crystal	space group	system	method	remark	result	experiment
Ti2PdAl8	P4/mmm	-	EAM (force field)	doubtful: it relaxed to a cell whose proportions differ from the given one's by over 8%	compression modulus 70 GPa	-
titanium iron cobalt silicide TiFeCoSi	F-43m	+1.5% (001) biaxial strain, out-of-plane dimension fixed	MACE-MPA-0 (machine-learned potential)	-	lowest optical-branch frequency at the BZ center (negative for an imaginary mode) 217.2 1/cm	-
Ca2 S1 Te3 Th1	Amm2	-	r2SCAN+D3(BJ)-ATM	-	max. Γ phonon freq. (computed cell) 230.3 1/cm; mixing enthalpy with respect to Cmmm Ca<sub>2</sub>ThTe<sub>4</sub> and Cmmm Ca<sub>2</sub>ThS<sub>4</sub> 5.681 meV atom⁻¹	-
Ca1 Li2 Rb2 Se4 Zn1	C222	-	DD-PBE0	-	theoretical energy gap 3.71 eV	-
MoTiAl<sub>2</sub> intermetallic	P4/mmm	-	optB88-vdW	-	electronic density of states near the Fermi level (within about 0.2 eV) 0.637 states/eV per atom; average v<sub>F</sub> 3.829 10⁵ m/s	-
rubidium tantalum niobium sulfide Rb<sub>2</sub>TaNbS<sub>6</sub>	Imm2	-	DFT (PBEsol)	-	compression modulus 29 GPa	-
MgAl2O4 spinel	Fd-3m	-0.8% uniaxial strain along [110]	HSE12s	-	theoretical energy gap 7.60 eV	-
Mo<sub>3</sub>Co<sub>3</sub>Al<sub>2</sub> intermetallic	R32	under 8 GPa	DFT (r2SCAN)	-	volume change -3.377 %	-
ScCu<sub>4</sub>Al intermetallic	F-43m	-	DFT (r2SCAN)	-	electronic density of states near the Fermi level (within about 0.2 eV) 0.146 states/eV per atom; intraband plasma frequency ω<sub>p</sub> (isotropic average) 1.772 eV; orientation-averaged ρλ product 71.80 10⁻¹⁶ Ω m²	-
silver calcium cobalt hydride AgCaCoH<sub>6</sub>	F-43m	-	evGW0@r2SCAN	-	theoretical energy gap 3.40 eV	-
Zn2PN3	Cmc21	-	DD-RSH-CAM	-	theoretical energy gap 4.92 eV	optical gap = 3.7 eV (at an unstated temperature, by diffuse reflectance spectroscopy, on a powder)
K4Na2AsP	P-6m2	-	r2SCAN+rVV10	-	enthalpy of formation -0.46 eV/atom	-
CsIrTe2	R-3m	+2.25% uniaxial strain along [0001]	r2SCAN+D3(BJ)-ATM	without LO-TO splitting	maximum zone-center phonon frequency (no LO-TO splitting) 175 1/cm	-
Na2 P1 Se4 Tl1	I-42m	under 6 GPa	r2SCAN+SOC	-	mean atomic volume 23.6 Å^3/atom	-
211 MAX phase Zr<sub>2</sub>AlC	-	-	DFT (r2SCAN)	-	electronic density of states near the Fermi level (within about 0.2 eV) 0.305 states/eV per atom	-
Ta5Ru	Cmmm	-	hybrid DFT (HSE06)	-	electronic density of states near the Fermi level (within about 0.2 eV) 0.686 states/eV per atom	-
Cu1 Li1 Mg2 O8 V2	Amm2	-	r2SCAN+D3(BJ)-ATM	-	max. Γ phonon freq. (computed cell) 895.2 1/cm; mixing enthalpy with respect to Cmcm MgCuVO<sub>4</sub> and Cmcm MgLiVO<sub>4</sub> 0.774 meV atom⁻¹	-
yttrium palladium telluride YPd<sub>5</sub>Te	P4/mmm	-	DFT (r2SCAN)	-	electronic density of states near the Fermi level (within about 0.2 eV) 0.366 states/eV per atom	-
CaPdSn intermetallic	P4/nmm	-	DFT (r2SCAN)	-	D<sub>calc</sub> 5.998 g cm⁻³; average nearest-neighbour interatomic distance 2.857 Å; a 4.622 Å; c 6.874 Å; average of the 4 shortest interatomic distances from the Pd site 2.716 Å	-
Bi1 Ca4 I1 S2	I4/mmm	-	PET-OMat-S (machine-learned potential)	-	compression modulus 39 GPa	-
LiAg3Ge2O6	P21	-	DFT (PBEsol)	-	compression modulus 79 GPa	-
Cu2ZnSnS4	I-4	-	hybrid DFT (HSE06)	-	theoretical direct band gap 1.308 eV	-
KIn2Cu3P2	R-3m	on the lattice of KNa2Cu3P2	DFT (r2SCAN)	-	electronic density of states near the Fermi level (within about 0.2 eV) 0.391 states/eV per atom	-
ErIrSi3	I4mm	-	LDA (VWN)	-	electronic density of states near the Fermi level (within about 0.2 eV) 2.676 states/eV per atom; spin polarization near E<sub>F</sub> -90.04 %; max. atomic spin moment m<sub>s</sub> 2.434 Bohr magnetons	-